Computed values

Crystal & Space group & Case & experiment & Functional & Remark & Result \\
\hline
YCr2O6 & P-31m & (10-11) surface, 12.7 Å film & - & r2SCAN meta-GGA & doubtful & surface energy σ 0.54 J m-2 \\
cubic barium aluminum tantalate (Ba2AlTaO6) & No. 225 & v(O)⁰, 40-atom supercell, referenced to the pure elements & - & r2SCAN+D3(BJ) & - & energy of formation 7.13 eV \\
AuSn2Sb & R3m & (11-20) surface, 6.2 Å film & - & r2SCAN+rVV10 & doubtful & electronic DOS in a window of about ±0.2 eV centered on the Fermi energy 0.395 states/eV per atom \\
tetragonal V7Sn & No. 139 & (100) slab, d_slab = 8.5 Å & - & r2SCAN meta-GGA & - & ⟨d_NN⟩ 2.470 angstrom; z_max − z_min of the slab's atomic positions 7.262 angstrom; shortest interatomic distance 2.392 angstrom \\
tetragonal CrCuAl2 & No. 123 & Ti(Cr), 1 of 8 replaced & - & r2SCAN meta-GGA & - & substitutional energy -0.71 eV \\
monoclinic ZrRuSi & No. 9 & Ru(Si)⁰ (next to 6 Ru and 3 Zr), 36 atoms/cell & - & GGA-PBEsol & doubtful: the average over energy may be far from the value at the Fermi level itself, and can even change the other way & electronic DOS in a window of about ±0.4 eV centered on the Fermi energy 0.444 states/eV per atom \\
L12 VPd3 & - & Mg(Pd), 1 of 24 replaced & - & DFT-LDA & doubtful & total magnetic moment per cell 11.79 Bohr magnetons \\
Ti2SnO6 & P-31m & (10-11) surface, 12.4 Å film & - & SevenNet-0 (machine-learned potential) & - & surface energy σ 0.65 J m-2 \\
zinc-blende GaN & F-43m & Ir substituting for Ga, 1 in 16 & - & GAM & - & total magnetic moment per cell 1.968 Bohr magnetons; highest spin moment of any atom 1.117 Bohr magnetons \\
tetragonal Ti3Au5 & No. 123 & (110) slab, d_slab = 4.8 Å & - & PBEsol+DMFT & - & largest long-lived d-shell local moment in the paramagnetic state 0.882 Bohr magnetons; maximum instantaneous local moment of a d shell 1.816 Bohr magnetons; mass enhancement factor 1.816 \\
monoclinic TiPtSe4 & No. 12 & free-standing 2D crystal, 3L & - & HSE06+D3 & - & ⟨d_NN⟩ 2.464 angstrom; z_max − z_min of the atomic positions 15.49 angstrom; average interlayer distance d 6.093 angstrom \\
Ta2Te3 & - & Cl substituting for Te (site 2 of 3) in a sheet, 1 in 18 & - & v2-sregTM & - & electronic DOS in a window of about ±0.4 eV centered on the Fermi energy 0.422 states/eV per atom \\
tetragonal MgIr4NiGa2 & No. 123 & v(Ir)⁰, 32 atoms/cell & - & r2SCAN meta-GGA & - & average outward relaxation of the first-neighbor shell around the defect -0.041 angstrom; max. displacement of host atoms 0.141 angstrom \\
ScRh4Ga3 & R-3m & - & - & PET-OMat-S (machine-learned potential) & - & shear modulus (VRH average) 63.04 GPa; Young's modulus (Voigt–Reuss–Hill average) 168.1 GPa; elastic constant C11 257.3 GPa; elastic constant C12 133.1 GPa; elastic constant C13 110.9 GPa; elastic constant C33 288.5 GPa \\
monoclinic calcium metavanadate (CaV2O6) & No. 12 & - & - & HSE06 hybrid DFT & - & computed maximum gap around the Fermi energy 4.592 eV; computed energy separation between the highest filled and lowest empty states 4.592 eV \\
ScZr3Ru4 & R-3m & Nb substituting for Sc, 1 in 4 & - & GAM & doubtful: it includes the strain energy of another functional's geometry & substitutional energy 0.24 eV \\
RbLi2InCl6 & R-3 & - & - & r2SCAN meta-GGA & - & mean atomic volume 28.0 Å3/atom \\
Mg3SeTe2 & Cc & - & - & GGA-PBEsol & - & electron band mass 0.17 m_0 \\
cubic K2HfTaO6 & No. 225 & Cs(K), 1 of 8 replaced & - & TM & doubtful: it includes the strain energy of another functional's geometry & substitutional energy 1.01 eV \\
HfTi4NbN6 & P4mm & - & - & r2SCAN meta-GGA & - & electronic DOS in a window of about ±0.4 eV centered on the Fermi energy 0.403 states/eV per atom \\
IrAg2CuAl4 & P3m1 & neutral O interstitial, 32-atom cell, from the pure elements & - & vdW-DF-C09 & doubtful: it includes the strain energy of another functional's geometry & energy of formation -2.38 eV \\
CaSnO3 & Pnma & - & optical gap 4.44 eV (at an unstated temperature) & CAM-B3LYP & - & computed maximum gap around the Fermi energy 7.263 eV; computed energy separation between the highest filled and lowest empty states 7.263 eV \\
tetragonal Pd4NiCu3 & No. 123 & Li(Cu) (site 2 of 3), 1 of 12 replaced & - & r2SCAN meta-GGA & - & electronic DOS in a window of about ±0.4 eV centered on the Fermi energy 0.649 states/eV per atom; electron spin polarization in an energy window around E_F -43.55 %; total magnetic moment per cell 6.37 Bohr magnetons; highest spin moment of any atom 1.117 Bohr magnetons \\
tetragonal TiNbZn2 & No. 123 & H(i)⁰, 32-atom supercell, referenced to the pure elements & - & HSE06 hybrid DFT & doubtful: it includes the strain energy of another functional's geometry & energy of formation -0.46 eV \\